First-principles data

[PBE+D3(BJ)] sodium iodide [I41/amd]: cell volume per atom = 34.9 Å^3/atom [measured: NaI (Fm-3m): volume = 33.90 Å³/atom (diffraction)]
[MACE-MPA-0 (machine-learned potential)] Bi2Na2SO3 [Imm2], under 2 GPa: cell volume per atom = 19.3 Å^3/atom
[PBE+D3(BJ)] GeSi2O6 [C222]: cell volume per atom = 14.7 Å^3/atom
[PBEsol] Sb4P3I3 [Pm], at 2 GPa: cell volume per atom = 26.9 Å^3/atom
[rVV10] SnZrSrCaO6 [F-43m]: cell volume per atom = 14.1 Å^3/atom
[PET-OMAD-S (machine-learned potential)] ordered Mg0.5Cd0.5Te [I-42d]: cell volume per atom = 33.8 Å^3/atom
[PBEsol] NbMoN2 [P4/mmm]: cell volume per atom = 10.2 Å^3/atom
[MACE-MPA-0 (machine-learned potential)] Ca2OsGaO6 [Fm-3m] (remark: not the ground state): cell volume per atom = 11.9 Å^3/atom
[PBEsol] ordered Mg0.4Hg0.6O [Imm2]: cell volume per atom = 15.0 Å^3/atom
[PBEsol] Cu7InO4 [C2/m], ε_biax = +1.5% in the (001) plane: cell volume per atom = 13.9 Å^3/atom
[PBEsol] delta-TiH2 [Fm-3m], -2.25% biaxial strain in the (110) plane: cell volume per atom = 6.9 Å^3/atom [measured: unstrained TiH2 (Fm-3m): volume = 7.25 Å³/atom (diffraction)]
[PET-OMAD-S+D3(BJ) (machine-learned potential)] γ-TeO2 [P212121] (remark: doubtful: it relaxed to a cell whose proportions differ from the given one's by over 8%): cell volume per atom = 13.7 Å^3/atom [measured: volume = 15.23 Å³/atom (diffraction)]
[PBE] ordered Ga1.5Al0.5O3 [R3]: cell volume per atom = 9.7 Å^3/atom
[PBEsol] GaAlSe3 [R-3]: cell volume per atom = 20.8 Å^3/atom
[PBEsol] AlB2P2As [P3m1], ε_biax = +2% in the (10-10) plane: cell volume per atom = 14.9 Å^3/atom
[PBEsol] NiAg2Co [Pmm2], under 12 GPa: cell volume per atom = 12.8 Å^3/atom